DFT results

SrSiN2 (space group I-42d); B3PW91; theoretical direct band gap: 5.178 eV [measured: SrSiN2 (P21/c): band gap 4.2 eV (powder, diffuse reflectance)]
Hf3CN2 (space group I4/mmm); DFT (LDA); electronic density of states near the Fermi level (within about 0.2 eV): 0.233 states/eV per atom
PtAg (space group P-3m1), on the lattice of AuAg; hybrid DFT (HSE06); electronic density of states near the Fermi level (within about 0.2 eV): 0.486 states/eV per atom; average band velocity magnitude at E_F: 7.269 10⁵ m/s
GaAl2N3 (space group P-3m1), -1% uniaxial strain along [11-20]; B1WC; theoretical direct band gap: 5.447 eV [measured: GaAl2N3 (alloy, P63mc): band gap 4.87 eV (film, optical transmittance and reflectance)]
AlGa3P3Sb (space group R3m); DFT (r2SCAN); directionally averaged hole effective mass (harmonic mean): 0.198 m0
Mg2Ba2SeS3 (space group Pmm2), uniaxial strain ∥ [001]: +1%; DFT (r2SCAN); lowest optical phonon frequency at Γ (imaginary shown as negative): 48.66 cm^-1; average high-frequency dielectric constant: 4.706; long-wavelength refractive index n_∞ averaged over polarisation directions: 2.169
W5TiSb2 (space group P-4m2); DFT-PBEsol; ΔH_f: 0.20 eV/atom
Sn3GeC2Pb2 (space group R3m); SCAN+rVV10 (remark: doubtful: it includes the strain energy of another functional's geometry); formation energy referenced to the R3m phases of Sn3Ge3Pb2 and Sn3C3Pb2: 161.0 meV atom⁻¹
LuSbO4 (space group P2/c); PET-OMAD-S (machine-learned potential) (remark: without LO-TO splitting); highest-frequency Γ mode without LO–TO splitting: 690 cm^-1
Al3CoRh2 (space group P4/mmm); MS0; net magnetic moment μ: 0.09 μB/atom
AgSe (space group C2/m); AM05; electronic density of states near the Fermi level (within about 0.4 eV): 0.370 states/eV per atom
Ta5W (space group P-3m1); hybrid DFT (HSE06); lowest optical phonon frequency at Γ (imaginary shown as negative): 105.5 cm^-1